DFT results

According to DFT (PBE), BiVO4 (space group Cc) has a volume of 14.0 Å³ per atom. As measured, BiVO4 (Pbcn) has a volume of 13.51 Å³/atom (diffraction).